Simulation summary

rhombohedral intermetallic Ni3Fe (#166), -0.5% equibiaxial strain in (11-20) by EAM (force field) => V/N 11 Å³ per atom [lab value: unstrained Ni3Fe (Pm-3m): volume 11.14 Å³/atom (diffraction)]
tetragonal cobalt nickel silicide CoNi4Si10 (#139), +1% equibiaxial strain in (001) by PBEsol => V/N 13 Å³ per atom
YLuO3 (Pm-3m) by PBEsol => calculated band gap 0.9 eV
orthorhombic zirconium vanadium nitride ZrV4N5 (#71) by r2SCAN => density of states within about 0.2 eV of the Fermi energy 0.673 states/eV per atom
open-framework Si (Si24) (Cmcm), -1.5% biaxial strain in the (001) plane by HSE06 => calculated band gap 1.0 eV [lab value: unstrained Si (Cmcm): band gap 1.29 eV (powder, optical absorption edge)]
trigonal Tl2Ga2SSe3 (#156) by PBE+D3(BJ) (remark: doubtful: the gap is so narrow that the bands may be crossed or inverted) => calculated band gap 0.1 eV
hexagonal silicon carbide (#194) by revPBE (remark: doubtful: it includes the strain energy of another functional's geometry) => ΔE relative to P63mc 790.2 meV/atom
KScTi2O6 (P4/mmm) by r2SCAN => V/N 11 Å³ per atom